crystal	symmetry	system	functional	remark	result	measured
tetragonal RbIF	I4/mmm	-	AM05	-	enthalpy of formation -2.0 eV atom⁻¹	-
tetragonal mercury selenide	P4₂/mnm	-	PET-OMat-S (machine-learned potential)	-	cell volume per atom 33 Å³/atom	HgSe (F-43m): volume = 28.15 Å³/atom (diffraction)
rhombohedral InAlPAs	R3m	(0001) biaxial strain, ε = +1%	PBEsol	-	E(ε) − E(0) 2.144 meV atom⁻¹; half-trace of the in-plane stress tensor (compression negative) 1.435 GPa	-
CdSiPBi	I212121	+1.2% uniaxial strain along [010]	r²SCAN	-	distance from cadmium to the furthest atom in its first coordination sphere 2.854 Å; average transverse strain -0.443 %	-
CaY2O4	Fd-3m	-	PBEsol	-	cell volume per atom 16 Å³/atom	-
monoclinic MgHg₃SSe₂Te	Cm	+2.4% biaxial strain parallel to (100), zero out-of-plane strain	PBEsol0	-	calculated energy band gap 1.1 eV	-
33R-silicon carbide	R3m	-	DD-RSH-CAM	doubtful: the result may have an error that comes from the set-up or the analysis	calculated lowest direct bandgap 5.448 eV	SiC (3C, F-43m): smallest direct gap = 5.8 eV (X5v-X1c critical point transition, assigned with band calculation, reflectivity)
trigonal Pb₂SnSTe₂	P3̄m1	-	EV93	-	effective mass of electrons 0.16 mₑ	-
B20 PtAl	P2₁3	uniaxially strained by +2.4% along [111]	MEAM (force field)	-	frequency of the lowest Γ-point optical mode (negative values denote imaginary frequencies) 61.74 cm⁻¹	-
NiAu3	P4/mmm	-4.5% biaxial strain in the (001) plane	HSE06	-	frequency of the lowest Γ-point optical mode (negative values denote imaginary frequencies) 60.32 cm⁻¹	-
monoclinic sulfuric acid	C2/c	-	PET-OMAD-S+D3(BJ) (machine-learned potential)	-	frequency of the lowest Γ-point optical mode (negative values denote imaginary frequencies) 53.34 cm⁻¹	-
zinc-blende beryllium selenide	-	-	r²SCAN	-	cell volume per atom 17 Å³/atom	-
rhombohedral CdZn₃Se₂Te₂	R3m	-	PBEsol	-	Hill-averaged shear modulus GH 21.12 GPa; VRH Young's modulus 55.81 GPa; C11 82.18 GPa; C12 35.90 GPa; C13 33.58 GPa; C33 98.18 GPa	-
orthorhombic In₄Ga₂P₃Bi₃	Pmm2	-	r²SCAN	-	enthalpy of formation -0.1 eV atom⁻¹	-
rhombohedral ordered Sn₀.₆Ge₀.₂Si₀.₂	R3m	[11̄00], [0001] shear strain component = +3.6%	r²SCAN	-	frequency of the lowest Γ-point optical mode (negative values denote imaginary frequencies) 30.65 cm⁻¹	-
tetragonal CdAl₂SiN₄	I4̄2m	under 10 GPa pressure	PBEsol	without LO-TO splitting	highest Γ-point phonon frequency 879 cm⁻¹	-
trigonal TaNb₃TiN₅	P3m1	-	WC	doubtful: it includes the strain energy of another functional's geometry	enthalpy of formation -1.4 eV atom⁻¹	-
cubic TiRu₃	Pm3̄m	-	r²SCAN	without LO-TO splitting	highest Γ-point phonon frequency 232 cm⁻¹	-
hexagonal LaPt₃Al₂	P6/mmm	[0001], [112̄0] shear strain component = +2.25%	HSE06	without LO-TO splitting	highest Γ-point phonon frequency 373 cm⁻¹	-
cubic Cu₃Ti	Fm3̄m	-	WC	without LO-TO splitting	highest Γ-point phonon frequency 280 cm⁻¹	-
cubic Y₂CuGa	Fm3̄m	-	PBEsol	-	DOS near EF (about ±0.2 eV) 0.816 states/eV per atom; average electron speed at the Fermi level 2.320 10⁵ m/s; Hill-averaged shear modulus GH 36.59 GPa; VRH Young's modulus 94.41 GPa; C11 112.7 GPa; C12 56.18 GPa	-
monoclinic In₃Ga₃Sb₂As₄	Cm	-	r²SCAN	-	D_calc 5.516 g/cm^3; mean nearest-neighbour distance 2.549 Å; lattice parameter along the a axis 15.94 Å; unit cell dimension b 4.256 Å; lattice constant c 10.12 Å; β (conventional cell) 105.7 deg	-
orthorhombic InGa₂AlSbAs₃	Amm2	-	PET-MAD-S 1.6 (machine-learned potential)	-	enthalpy of formation -0.4 eV atom⁻¹	-
monoclinic SbNO	Cc	-	PBEsol	-	cell volume per atom 20 Å³/atom	-
monoclinic Sr₂LaNbO₆	C2/m	-	PBEsol	-	vt (polycrystal) 2.871 km/s; Debye characteristic temperature from elastic data 390.2 K	-
cubic Ba₂NiTeO₆	Fm3̄m	-	r²SCAN	not the ground state; doubtful: two programs disagree under PBEsol	mean nearest-neighbour distance 2.143 Å; average of the 4 shortest interatomic distances from the Ni site 2.116 Å	-
tetragonal CuZn₂GaTe₄	I4̄2m	-	r²SCAN	-	cell volume per atom 28 Å³/atom	-
orthorhombic Co₂TaAl₃	Cmmm	-	r²SCAN	-	frequency of the lowest Γ-point optical mode (negative values denote imaginary frequencies) 81.66 cm⁻¹	-
rhombohedral CdIn₄P₄Se	R3m	-	mBEEF	-	effective mass of electrons 0.08 mₑ	-
tetragonal MgCu₂SnS₄	P4̄2m	-	LDA	-	enthalpy of formation -0.7 eV atom⁻¹	-
TiNbCN	P4mm	-	MACE-MPA-0 (machine-learned potential)	-	bulk modulus 287 GPa	-
rhombohedral CaZrSb₂	R3m	-	MACE-MPA-0 (machine-learned potential)	-	C44 36.01 GPa; νH 0.266; vL (polycrystal) 4.023 km/s; vt (polycrystal) 2.270 km/s; Debye characteristic temperature from elastic data 245.3 K	-